Simulation summary

| Compound | Symmetry | System | observed | Functional | Result |
|---|---|---|---|---|---|
| orthorhombic Au1 Ga1 O5 Pd2 | Pmmm, orthorhombic | - | - | r2SCAN meta-GGA | V/N 12 Å3/atom |
| BaCO3 | R-3c | - | - | DD-r2SCANH with spin-orbit coupling | difference between the lowest direct and fundamental band gaps (E_dir − Eg) in DD-r2SCANH 0.00 eV |
| CaB2O4 | P21/c | - | CaB2O4 (Pccn): volume 10.35 Å³/atom (diffraction) | r2SCAN meta-GGA | V/N 9 Å3/atom |
| monoclinic Bi1 Co1 Mn2 O6 | Pc, monoclinic | - | - | r2SCAN+U+rVV10 | density 7.35 g cm⁻³; formation energy ΔEcp relative to the most competing phases 61 meV/atom |
| monoclinic Mg4 O5 V1 | C2/c, monoclinic | - | - | r2SCAN+U | G-modulus 129 GPa; E 308 GPa |
| tetragonal Ag1 K1 Mn1 Te2 | P4/nmm, tetragonal | - | - | r2SCAN+rVV10 | density 5.14 g cm⁻³; formation energy ΔEcp relative to the most competing phases 80 meV/atom; energy of cohesion 3.14 eV/atom; D(EF) 0.42 per eV per atom |
| orthorhombic Ge1 Li2 Mn2 O5 | Imm2, orthorhombic | (100) surface | - | r2SCAN meta-GGA | specific surface energy 0.8 J/m² |
| hexagonal Ba2 O3 Sn1 | P6_3, hexagonal | - | - | r2SCAN meta-GGA | density 5.83 g cm⁻³; formation energy ΔEcp relative to the most competing phases 107 meV/atom; energy of cohesion 4.99 eV/atom |
| rhombohedral H4 O1 Sc2 | R3m, rhombohedral | - | - | r2SCAN meta-GGA | V/N 8 Å3/atom |
| Li4O | P6/mmm | - | - | r2SCAN meta-GGA | density 1.08 g cm⁻³; formation energy ΔEcp relative to the most competing phases 278 meV/atom; energy of cohesion 2.74 eV/atom; D(EF) 0.15 per eV per atom |
| triclinic O5 Pb3 Zr1 | P-1, triclinic | non-spin-polarized | - | r2SCAN+rVV10 | density 8.67 g cm⁻³; energy of cohesion 5.34 eV/atom |
| hexagonal Ba1 Sb2 Sn2 | P6_3/mmc, hexagonal | - | - | G0W0@HSE06 with spin-orbit coupling | signed inversion gap at the G0W0 level (negative when bands are inverted) -0.01 eV; energy margin of the topological classification (G0W0) 0.01 eV |
| C15 ZrNi2 | - | - | - | r2SCAN meta-GGA | total magnetic moment per atom 0.0 Bohr magnetons per atom |
| orthorhombic Al1 Mn1 Th1 | Imma, orthorhombic | (001) surface | - | r2SCAN meta-GGA | specific surface energy 1.4 J/m² |
| tetragonal YNbO4 | I4_1/a, tetragonal | - | YNbO4 (C2/c): optical gap 4.4 eV (luminescence excitation spectrum) | HSE06 hybrid DFT | computed band gap 5.5 eV |
| monoclinic Ge2 La2 N5 V1 | C2, monoclinic | - | - | r2SCAN meta-GGA | density 5.91 g cm⁻³; formation energy ΔEcp relative to the most competing phases 237 meV/atom; energy of cohesion 5.27 eV/atom |
| trigonal Li5 N2 Ni1 | P-3m1, trigonal | double counting: fixed, bands: r2scan, kelvin: 600 | - | r2SCAN+DMFT at 600 K with a fixed double counting, paramagnetic | maximum single-axis long-lived local moment of the paramagnetic phase from DMFT 0.83 μ_B; maximum instantaneous local moment along a single axis (DMFT) 1.10 μ_B |
| hexagonal Ga1 N3 Ti4 | P6_3/mmc, hexagonal | - | - | PBEsol+DMFT at 600 K with a fixed double counting | smaller of the magnetic-ion shares of the valence and conduction band edge states in DMFT, taken as 0 when no gap exists or a wide band sets it 0.00 % |
| tetragonal Al1 Pt2 Zn1 | I4/mmm, tetragonal | - | - | r2SCAN meta-GGA | G-modulus 79.2 GPa; E 211 GPa |
| cubic Cu1 Mg1 | Pm-3m, cubic | (221) surface | - | r2SCAN meta-GGA | specific surface energy 1.2 J/m² |
| triclinic Cu1 Mn1 O1 Se1 | P-1, triclinic | - | - | r2SCAN+rVV10 | density 5.56 g cm⁻³; formation energy ΔEcp relative to the most competing phases 68 meV/atom; energy of cohesion 4.35 eV/atom; D(EF) 0.28 per eV per atom |
| PbZrF8 | I-4m2 | - | - | r2SCAN meta-GGA | first-stage gravimetric F2 release capacity 4.2 % |
| rhombohedral Fe1 Ga1 Ni4 Te2 | R3m, rhombohedral | - | - | r2SCAN meta-GGA | E_form -0.2 eV/atom |
| orthorhombic Mg4 Mn3 Ni1 O8 | C222, orthorhombic | - | - | HSE06 hybrid DFT | E_form -2.3 eV/atom |